Within DFT-PBEsol, zinc-blende GaP in F-43m is found to have a volume of 20.1 Å³ per atom. As measured, it has a volume of 20.24 Å³/atom (diffraction).
TaWMo2 in P2/m was studied in DFT-PBEsol, where its volume equals 15.9 Å³ per atom.
Within DFT-r2SCAN, hcp elemental cadmium is found to have a volume of 21.8 Å³ per atom. In experiments on it, the volume is 21.59 Å³/atom (diffraction).
LaIrSi3 in I4mm was studied in DFT-PBEsol, where its volume equals 17.8 Å³ per atom. As measured, it has a volume of 18.04 Å³/atom (diffraction).
Within EAM (force field), B2 cobalt monoaluminide (uniaxial strain ε = +1.5% along [110]) is found to have a volume of 11.0 Å³ per atom.
antifluorite dipotassium selenide was studied in DFT-PBEsol, where its volume equals 36.8 Å³ per atom. In the lab, K2Se (Fm-3m) shows a volume of 37.69 Å³/atom (diffraction).
rock-salt hafnium(III) nitride was studied in DFT-PBEsol, where its volume equals 11.3 Å³ per atom. Measurements on it find a volume of 11.53 Å³/atom (diffraction).
Within PET-OMAD-S (machine-learned potential), CaAl2Si2 in P-3m1 is found to have a volume of 20.6 Å³ per atom. In the lab, CaAl2Si2 (P-3m1) shows a volume of 21.11 Å³/atom (diffraction).